- NbYBe₂Si₂ (#164): GGA-PBE lattice parameter along the a axis 3.739 Å, c-axis length 7.423 Å, calculated density 4.731 g cm⁻³, average nearest-neighbor distance 2.378 Å, shortest interatomic contact 2.162 Å
- Mg2GeSiN4 (Pc): GGA-PBEsol lattice parameter along the a axis 5.087 Å, lattice parameter b 5.388 Å, c-axis length 8.278 Å, calculated density 3.802 g cm⁻³, average nearest-neighbor distance 1.843 Å, conventional unit cell angle β 127.8 °
- ZnKP (#194), In_Zn, under -1% of biaxial strain in the (0001) plane, 1 in 8: GGA-PBE lattice parameter along the a axis 4.053 Å, c-axis length 10.48 Å, mean dopant-site bond length (CN = 3) 2.471 Å, ΔV_atom/V_atom 1.695 %
- NbPS (#71): r2SCAN meta-GGA lattice parameter along the a axis 3.497 Å, lattice parameter b 4.710 Å, c-axis length 11.91 Å; vs experimental value: a = 3.438, b = 4.725, c = 11.88 Å (diffraction, on the paper's own axes)
- TaSTe (#119): r2SCAN meta-GGA lattice parameter along the a axis 7.491 Å, c-axis length 10.59 Å
- Al₂In₄AsSb₅ (#156), Se_Sb (site 1 of 5), 1 in 15: GGA-PBE lattice parameter along the a axis 4.545 Å, c-axis length 22.20 Å, mean dopant-site bond length (CN = 4) 2.747 Å, ΔV_atom/V_atom -0.252 %
- tetragonal WSi₂: GGA-PBE lattice parameter along the a axis 3.229 Å, c-axis length 7.868 Å, calculated density 9.720 g cm⁻³, average nearest-neighbor distance 2.612 Å, shortest interatomic contact 2.604 Å; vs experimental value: a = 3.211, c = 7.868 Å (C11), density = 9.88 g/cm³ (tetragonal MoSi2 type)
- Ge₂Sc₂Te₅ (#164), Sn_Sc, 1 in 8: rVV10 lattice parameter along the a axis 4.248 Å, c-axis length 17.27 Å, mean dopant-site bond length (CN = 6) 3.157 Å, ΔV_atom/V_atom 0.838 %
- FeLiP (#129), Sb_P, 1 in 8: GGA-PBEsol lattice parameter along the a axis 3.681 Å, c-axis length 5.921 Å, mean dopant-site bond length (CN = 4) 2.469 Å, ΔV_atom/V_atom 3.505 %
- Ge₂As₂Te₅ (#164), Si_As, 12.5% Si: rev-vdW-DF2 lattice parameter along the a axis 4.120 Å, c-axis length 16.71 Å, mean dopant-site bond length (CN = 6) 2.905 Å, ΔV_atom/V_atom -1.198 %
- Na₂H₆SnO₆ (#148): PBE+D3(BJ) lattice parameter along the a axis 5.963 Å, c-axis length 14.01 Å, calculated density 3.081 g cm⁻³, average nearest-neighbor distance 1.246 Å, mean layer spacing 4.669 Å; vs experimental value: a = 5.96, c = 14.2 Å (Na2Sn(OH)6 type), density = 3.06 g/cm³
- fcc La (#225): GGA-PBEsol lattice parameter along the a axis 5.111 Å, calculated density 6.910 g cm⁻³, average nearest-neighbor distance 3.614 Å, shortest interatomic contact 3.614 Å; vs experimental value: a = 5.307 Å (cF4), density = 6.17 g/cm³ (β (cubic))
- SnCu₂CaSe₄ (#82): GGA-PBEsol lattice parameter along the a axis 5.823 Å, c-axis length 11.97 Å
- stannite-type SnCdCu₂Se₄, Sb_Sn, 1 in 4: GGA-PBEsol lattice parameter along the a axis 5.823 Å, c-axis length 11.42 Å, mean dopant-site bond length (CN = 4) 2.670 Å, ΔV_atom/V_atom 0.616 %
- Ge₂Si₃ (#2), In_Ge (next to 2 Ge and 2 Si), 1 in 16: r2SCAN meta-GGA lattice parameter along the a axis 3.914 Å, lattice parameter b 5.556 Å, c-axis length 10.38 Å, mean dopant-site bond length (CN = 4) 2.554 Å, ΔV_atom/V_atom 1.113 %
- NbTa₂Te₆ (#8): GGA-PBE lattice parameter along the a axis 15.18 Å, lattice parameter b 3.645 Å, c-axis length 9.646 Å, calculated density 8.219 g cm⁻³, average nearest-neighbor distance 2.753 Å, conventional unit cell angle β 112.5 °